According to r2SCAN meta-GGA, half-Heusler ErNiSb [No. 216] has a volume of 20.5 Å³/atom. Measurements on it find a volume of 20.55 Å³/atom (diffraction).